Calculated properties

Q: What does PET-MAD-S 1.6 (machine-learned potential) give for AlGa3In2P6 in Pmm2?
A: The elastic Debye temperature is 378.3 K.

Q: What does r2SCAN give for cubic diamond (C) (-1.2% uniaxial strain along [111]) (remark: without LO-TO splitting)?
A: The highest zone-center phonon is 1360 cm-1.
Measurements on unstrained C (diamond, Fd-3m) find a highest zone-centre phonon of 1332 cm⁻¹ (single crystal, T2g, Raman).

Q: What does r2SCAN give for BeCd4Se3Te2 in Imm2 (at 1 GPa)?
A: The calculated smallest direct gap is 1.054 eV.

Task: estimate the r2SCAN result for BrCl2HNa4 in P2/m (remark: without LO-TO splitting).
Answer: highest zone-center phonon 534 cm-1

Task: estimate the r2SCAN+D3(BJ)-ATM result for PdPtSe4 in C2/m (+0.75% biaxial strain in the (100) plane).
Answer: volume 20.5 Å³/atom

Q: What does optB88-vdW give for HfPt3S8 in P-3m1?
A: The calculated band gap is 0.42 eV.

Q: What does HSE06 give for C2NTi3 in P-3m1?
A: The calculated band gap is 0.00 eV.

Q: What does SevenNet-0 (machine-learned potential) give for Ru5Si4Ta in P4/mmm (+1.5% biaxial strain in the (110) plane)?
A: The volume is 13.5 Å³/atom.

Task: estimate the r2SCAN+D3(BJ)-ATM result for InKO2 in P6_3/mmc.
Answer: volume 14.3 Å³/atom

Q: What does r2SCAN give for AlNbO4 in Cmmm?
A: The density is 4.932 g/cm³, the mean distance to the nearest neighbour is 1.939 Å, the lattice constant a is 6.380 Å, the lattice constant b is 6.499 Å, the lattice constant c is 2.986 Å and the shortest distance from Al to another atom is 1.931 Å.

Q: What does optB88-vdW give for HfNW2 in P4/nmm (remark: doubtful: it includes the strain energy of another functional's geometry)?
A: The formation energy is -0.93 eV/atom.

Task: estimate the PET-MAD-S 1.6 (machine-learned potential) result for AlCdInTe4 in I-4.
Answer: elastic constant C44 23.34 GPa, Poisson's ratio (Hill average) 0.263, longitudinal speed of sound in a polycrystal 2.980 km/s, transverse speed of sound in a polycrystal 1.690 km/s and elastic Debye temperature 171.2 K

Q: What does LDA give for AsFTe in P3m1?
A: The bulk modulus is 49 GPa.

Q: What does HSE06 give for OSSc2 in R-3m (remark: doubtful: it includes the strain energy of another functional's geometry)?
A: The formation energy is -2.38 eV/atom.

Task: estimate the PET-OMat-S (machine-learned potential) result for Cd4MgSe5TeZn in Cm.
Answer: bulk modulus 44 GPa

Q: What does PET-OMat-S (machine-learned potential) give for Al3Ga3P2Sb4 in P3m1 (+0.75% uniaxial strain along [11-20])?
A: The volume is 27.0 Å³/atom.

Task: estimate the PBEsol result for Ag2Au4CdZn in I4/mmm.
Answer: volume 16.8 Å³/atom

Q: What does AM05 give for Li2PPb2Sb in R3m?
A: The formation energy is -0.15 eV/atom.

Task: estimate the HSE06 result for Rb4I3BrF4 in Amm2.
Answer: formation energy -1.86 eV/atom

Task: estimate the r2SCAN result for AlAs3BiIn3 in R3m.
Answer: density of states within about 0.2 eV of the Fermi level 0.056 states/eV per atom

Task: estimate the PBEsol result for AlMo6Ru in Pm-3 (remark: without LO-TO splitting).
Answer: highest zone-center phonon 341 cm-1

Q: What does PBEsol give for AsHfPZr in R3m?
A: The density of states within about 0.2 eV of the Fermi level is 0.153 states/eV per atom, the mean Fermi velocity is 3.633 10⁵ m/s, the shear modulus (Hill average) is 84.35 GPa, the Young's modulus (Hill average) is 211.1 GPa, the elastic constant C11 is 223.3 GPa and the elastic constant C12 is 81.58 GPa.

Task: estimate the MS0 result for BeCd2S2Se2Zn in Pm.
Answer: volume 22.4 Å³/atom

Task: estimate the r2SCAN result for Al2Co6Hf3In in Immm.
Answer: magnetic moment 0.25 μB/atom

Task: estimate the PBEsol result for Al3Ga2P3Se3 in Pmm2 (remark: doubtful).
Answer: static dielectric constant 10.8

Q: What does r2SCAN give for BaCdRh2 in R-3m (remark: doubtful)?
A: The mean Fermi velocity is 2.832 10⁵ m/s.

Task: estimate the HSE06+D3(BJ) result for α-V2O5 in Pmmn.
Answer: volume 12.5 Å³/atom
As measured, it has a volume of 12.91 Å³/atom (diffraction).

Q: What does PET-OMat-S (machine-learned potential) give for H2In2SeTe in P-6m2?
A: The elastic constant C44 is 9.02 GPa, the Poisson's ratio (Hill average) is 0.395, the longitudinal speed of sound in a polycrystal is 2.919 km/s, the transverse speed of sound in a polycrystal is 1.217 km/s and the elastic Debye temperature is 153.6 K.

Q: What does HSE06 give for Lu3Ni2Au in P4/mmm?
A: The lowest optical phonon at the zone centre (negative if imaginary) is 45.09 cm⁻¹.

Task: estimate the LDA result for Ru2Si in I4/mmm (on the lattice of Pt2Si).
Answer: density of states within about 0.2 eV of the Fermi level 1.248 states/eV per atom and mean Fermi velocity 4.596 10⁵ m/s

Q: What does r2SCAN give for AlGaNi2 in P4/mmm?
A: The volume is 11.8 Å³/atom.

Task: estimate the WC result for Cu2MgSn in P4/mmm.
Answer: density of states within about 0.2 eV of the Fermi level 0.305 states/eV per atom